DFT results

tetragonal Al$_{4}$BP$_{5}$ in I$\bar{4}$m2, #119; MACE-MPA-0 (machine-learned potential); volume per atom 19 Å^3/atom
tetragonal NiGe in I4/mmm, #139; DFT-r2SCAN; volume per atom 14 Å^3/atom [experiment: NiGe (Pnma): volume 13.40 Å³/atom (diffraction)]
cubic Pb$_{2}$ScTaO$_{6}$; DFT (LDA); volume per atom 13 Å^3/atom
rhombohedral Mg$_{2}$Hg$_{3}$SSe$_{4}$ in R3m, #160; DFT-PBEsol; volume per atom 27 Å^3/atom
Pb3HgS4 in P1; DFT-PBEsol; volume per atom 25 Å^3/atom
monoclinic HfSi$_{3}$Se$_{8}$ in C2/m, #12; DFT-PBEsol; volume per atom 21 Å^3/atom
Ti4AuC2As in P-6m2, +3% uniaxial strain along [11-20]; DFT-PBEsol; volume per atom 13 Å^3/atom
orthorhombic SrMnIrAs$_{2}$ in F222, #22; DFT-PBEsol; volume per atom 19 Å^3/atom
hexagonal HfNi$_{6}$Ge$_{6}$ in P6/mmm, #191; DFT-r2SCAN; volume per atom 13 Å^3/atom
rhombohedral Tl$_{2}$O$_{6}$BrCl in R3m, #160; DFT-HSE06; volume per atom 19 Å^3/atom
monoclinic Fe$_{2}$Ru$_{2}$Pt$_{4}$Ni$_{5}$ in Cm, #8; DFT-PBEsol; volume per atom 13 Å^3/atom
tetragonal RuIrNi$_{3}$Al$_{5}$ in P4mm, #99; DFT-r2SCAN; volume per atom 12 Å^3/atom
monoclinic Ta$_{5}$Au in C2/m, #12; DFT-PBEsol; volume per atom 18 Å^3/atom
triclinic Li$_{7}$Al in P$\bar{1}$, #2; PET-MAD-S 1.6 (machine-learned potential); volume per atom 19 Å^3/atom
Mn14CrCo in P4/mmm, at 8 GPa; MACE-MPA-0 (machine-learned potential); volume per atom 11 Å^3/atom
Ca2TlGaN2 in P4mm; SCAN; volume per atom 17 Å^3/atom